Crystal	Symmetry	Functional	Remark	Result	experiment
Mg3Zn4Cd2Se9	#8	PET-MAD-S 1.6 (machine-learned potential)	-	Hill shear modulus 21.37 GPa; VRH Young's modulus 56.49 GPa; highest phonon frequency at q = 0 for the cell used in the calculation 308.7 1/cm; mixing energy relative to MgCd2Se3 and MgZn2Se3 in the P3m1 structure -0.172 meV per atom; ν_H 0.322; longitudinal sound speed in the polycrystalline material 4.179 km s⁻¹	-
IrCo	R3m	SevenNet-l3i5 (machine-learned potential)	not the ground state	Hill shear modulus 125.3 GPa; VRH Young's modulus 328.1 GPa; C11 536.0 GPa; C12 238.8 GPa; C13 141.3 GPa; C33 481.3 GPa	-
In3GaAl2Te6	#8	SevenNet-l3i5+D3(BJ) (machine-learned potential)	-	Hill shear modulus 10.08 GPa; VRH Young's modulus 26.24 GPa; highest phonon frequency at q = 0 for the cell used in the calculation 325.1 1/cm; mixing energy relative to Ga2AlTe3 and In2AlTe3 in the C2/m structure 12.75 meV per atom; ν_H 0.302	-
In3Ga2N5	#160	GGA-PBEsol	-	Hill shear modulus 64.34 GPa; VRH Young's modulus 168.8 GPa; C11 248.1 GPa; C12 100.1 GPa; C13 87.69 GPa	-
Mn4Co5Ni	P4/mmm	PET-OMat-S (machine-learned potential)	-	Hill shear modulus 78.33 GPa; VRH Young's modulus 203.3 GPa; C11 229.0 GPa; C12 141.8 GPa; C13 137.5 GPa; C33 215.1 GPa	-
Cu4CdHgSn2Te8	#38	PET-MAD-S 1.6+D3(BJ) (machine-learned potential)	-	Hill shear modulus 15.50 GPa; VRH Young's modulus 42.08 GPa; highest phonon frequency at q = 0 for the cell used in the calculation 189.8 1/cm; mixing energy relative to Cu2CdSnTe4 and Cu2HgSnTe4 in the I-42m structure -0.134 meV per atom; ν_H 0.357; longitudinal sound speed in the polycrystalline material 3.314 km s⁻¹	-
Cu4Zr2TeS5	Cm	PET-OMAD-S (machine-learned potential)	-	Hill shear modulus 23.18 GPa; VRH Young's modulus 61.64 GPa; highest phonon frequency at q = 0 for the cell used in the calculation 386.8 1/cm; ν_H 0.329; longitudinal sound speed in the polycrystalline material 4.193 km s⁻¹; transverse wave speed c_T in a polycrystalline solid 2.115 km s⁻¹	-
Ir2CoNiRh2Al8	Imm2	MACE-MPA-0 (machine-learned potential)	-	Hill shear modulus 83.31 GPa; VRH Young's modulus 214.3 GPa; highest phonon frequency at q = 0 for the cell used in the calculation 377.0 1/cm; mixing energy relative to IrCoRhAl4 and IrNiRhAl4 in the Amm2 structure -0.180 meV per atom; ν_H 0.286; longitudinal sound speed in the polycrystalline material 6.070 km s⁻¹	-
Sc2TaCo3	#123	MACE-MPA-0 (machine-learned potential)	-	Hill shear modulus 61.37 GPa; VRH Young's modulus 159.6 GPa; C11 244.1 GPa; C12 94.51 GPa; C13 84.66 GPa; C33 192.6 GPa	-
BeZn3Se4	#215	PET-MAD-S 1.6 (machine-learned potential)	-	Hill shear modulus 35.20 GPa; VRH Young's modulus 89.16 GPa; C11 94.51 GPa; C12 48.27 GPa; C44 46.65 GPa; ν_H 0.267	-
ZrRuAl	#63	PET-MAD-S 1.6 (machine-learned potential)	-	Hill shear modulus 59.52 GPa; VRH Young's modulus 157.0 GPa; ν_H 0.319; longitudinal sound speed in the polycrystalline material 5.630 km s⁻¹; transverse wave speed c_T in a polycrystalline solid 2.902 km s⁻¹; elastic Debye temperature θ_D 375.0 K	-
Sr3LaPd4As4	#12	GGA-PBEsol	-	Hill shear modulus 35.06 GPa; VRH Young's modulus 91.66 GPa; highest phonon frequency at q = 0 for the cell used in the calculation 230.4 1/cm; ν_H 0.307; longitudinal sound speed in the polycrystalline material 4.277 km s⁻¹; transverse wave speed c_T in a polycrystalline solid 2.257 km s⁻¹	-
Bi8Te3	#166	r2SCAN+rVV10	-	Hill shear modulus 19.71 GPa; VRH Young's modulus 49.90 GPa; C11 76.05 GPa; C12 24.40 GPa; C13 24.84 GPa	-
Sc6IrSb2	P-62m	PET-OMAD-S (machine-learned potential)	-	Hill shear modulus 38.88 GPa; VRH Young's modulus 100.2 GPa; C11 128.4 GPa; C12 61.85 GPa; C13 61.55 GPa; C33 94.62 GPa	-
CdHg5S2Se4	#1	Stillinger-Weber (force field)	-	Hill shear modulus 22.47 GPa; VRH Young's modulus 59.51 GPa; highest phonon frequency at q = 0 for the cell used in the calculation 344.2 1/cm; mixing energy relative to Cd3SSe2 and Hg3SSe2 in the Cc structure 0.928 meV per atom; ν_H 0.324; longitudinal sound speed in the polycrystalline material 3.357 km s⁻¹	-
CdZnHg2STe3	#38	Stillinger-Weber (force field)	-	Hill shear modulus 18.97 GPa; VRH Young's modulus 50.32 GPa; highest phonon frequency at q = 0 for the cell used in the calculation 343.0 1/cm; mixing energy relative to CdHg3STe3 and CdZn3STe3 in the Amm2 structure 0.653 meV per atom; ν_H 0.326; longitudinal sound speed in the polycrystalline material 3.273 km s⁻¹	-
Na4SeS3	#156	SevenNet-0 (machine-learned potential)	-	Hill shear modulus 10.08 GPa; VRH Young's modulus 26.14 GPa; highest phonon frequency at q = 0 for the cell used in the calculation 461.4 1/cm; mixing energy relative to NaSe and NaS in the P63/mmc structure 0.959 meV per atom; ν_H 0.297; longitudinal sound speed in the polycrystalline material 3.850 km s⁻¹	-
CaY2O4	#63	SevenNet-0 (machine-learned potential)	-	Hill shear modulus 38.02 GPa; VRH Young's modulus 102.2 GPa; ν_H 0.344; longitudinal sound speed in the polycrystalline material 5.898 km s⁻¹; transverse wave speed c_T in a polycrystalline solid 2.873 km s⁻¹; elastic Debye temperature θ_D 393.9 K	-
ScNbO4	#12	MACE-MPA-0 (machine-learned potential)	-	Hill shear modulus 49.51 GPa; VRH Young's modulus 132.7 GPa; ν_H 0.340; longitudinal sound speed in the polycrystalline material 7.214 km s⁻¹; transverse wave speed c_T in a polycrystalline solid 3.552 km s⁻¹; elastic Debye temperature θ_D 489.9 K	-
Rb2MgFeH6	#164	HSE06	-	Hill shear modulus 14.26 GPa; VRH Young's modulus 35.42 GPa; C11 39.58 GPa; C12 13.40 GPa; C13 -0.89 GPa; C33 117.1 GPa	-
TaNb10	C2/m	PET-MAD-S 1.6 (machine-learned potential)	-	Hill shear modulus 13.31 GPa; VRH Young's modulus 38.37 GPa; ν_H 0.441; longitudinal sound speed in the polycrystalline material 3.709 km s⁻¹; transverse wave speed c_T in a polycrystalline solid 1.204 km s⁻¹; elastic Debye temperature θ_D 155.0 K	-
BaAu2Si	#141	GGA-PBEsol	-	Hill shear modulus 17.03 GPa; VRH Young's modulus 47.11 GPa; C11 109.6 GPa; C12 28.64 GPa; C13 45.98 GPa; C33 159.1 GPa	-
Sr3Al2SnO9	P-3m1	SevenNet-0 (machine-learned potential)	-	Hill shear modulus 59.44 GPa; VRH Young's modulus 157.3 GPa; C11 226.3 GPa; C12 107.7 GPa; C13 111.1 GPa; C33 224.7 GPa	-
MgTi2O4	Cmcm	r²SCAN	-	Hill shear modulus 100.1 GPa; VRH Young's modulus 258.9 GPa; ν_H 0.293; longitudinal sound speed in the polycrystalline material 8.732 km s⁻¹; transverse wave speed c_T in a polycrystalline solid 4.728 km s⁻¹; elastic Debye temperature θ_D 735.4 K	-
Cu8Zn4Al7Ga	#42	SevenNet-l3i5 (machine-learned potential)	-	Hill shear modulus 27.86 GPa; VRH Young's modulus 76.70 GPa; highest phonon frequency at q = 0 for the cell used in the calculation 337.7 1/cm; mixing energy relative to Cu2ZnAl2 and Cu2ZnGa2 in the Pmmn structure -4.425 meV per atom; ν_H 0.376; longitudinal sound speed in the polycrystalline material 4.936 km s⁻¹	-
HfV3Bi2	#63	PET-OMat-S (machine-learned potential)	-	Hill shear modulus 37.45 GPa; VRH Young's modulus 96.26 GPa; highest phonon frequency at q = 0 for the cell used in the calculation 282.4 1/cm; ν_H 0.285; longitudinal sound speed in the polycrystalline material 3.524 km s⁻¹; transverse wave speed c_T in a polycrystalline solid 1.933 km s⁻¹	-
HfTiN	#156	PET-OMat-S (machine-learned potential)	-	Hill shear modulus 77.76 GPa; VRH Young's modulus 200.9 GPa; C11 318.8 GPa; C12 78.82 GPa; C13 82.66 GPa; C33 320.1 GPa	-
Sb2Te2SeS	#2	PET-OMAD-S+D3(BJ) (machine-learned potential)	-	Hill shear modulus 14.45 GPa; VRH Young's modulus 38.69 GPa; highest phonon frequency at q = 0 for the cell used in the calculation 286.7 1/cm; ν_H 0.338; longitudinal sound speed in the polycrystalline material 3.013 km s⁻¹; transverse wave speed c_T in a polycrystalline solid 1.489 km s⁻¹	-
Te	#5	r2SCAN+D3(BJ)	-	Hill shear modulus 15.48 GPa; VRH Young's modulus 37.70 GPa; ν_H 0.217; longitudinal sound speed in the polycrystalline material 2.637 km s⁻¹; transverse wave speed c_T in a polycrystalline solid 1.585 km s⁻¹; elastic Debye temperature θ_D 160.5 K	Te (A8, P3121): Young's modulus 41.2 GPa; Te (P3121): shear modulus 15.4 GPa, Debye temperature 153 K (low-temperature value); Te (P3221): transverse speed of sound 1.41 km/s (polycrystal, 98% dense, ultrasonic pulse-echo); Te (hexagonal, P3121): Poisson's ratio 0.33, longitudinal speed of sound 2610 m/s, or 2.61 km/s (293 K)
KNaCu2Te2	#164	MACE-MPA-0 (machine-learned potential)	-	Hill shear modulus 15.79 GPa; VRH Young's modulus 40.04 GPa; C11 86.41 GPa; C12 35.74 GPa; C13 9.88 GPa; C33 27.56 GPa	-
ZrTa4Nb3N8	#156	HSE06	-	Hill shear modulus 231.4 GPa; VRH Young's modulus 568.9 GPa; C11 670.3 GPa; C12 223.8 GPa; C13 165.5 GPa; C33 699.3 GPa	-
In4Al2P2Sb3As	#6	PET-OMAD-S (machine-learned potential)	-	Hill shear modulus 23.86 GPa; VRH Young's modulus 62.17 GPa; highest phonon frequency at q = 0 for the cell used in the calculation 395.3 1/cm; mixing energy relative to In2AlPAs2 and In2AlPSb2 in the Pm structure 2.520 meV per atom; ν_H 0.303; empirically predicted hardness H_V 3.603 GPa	-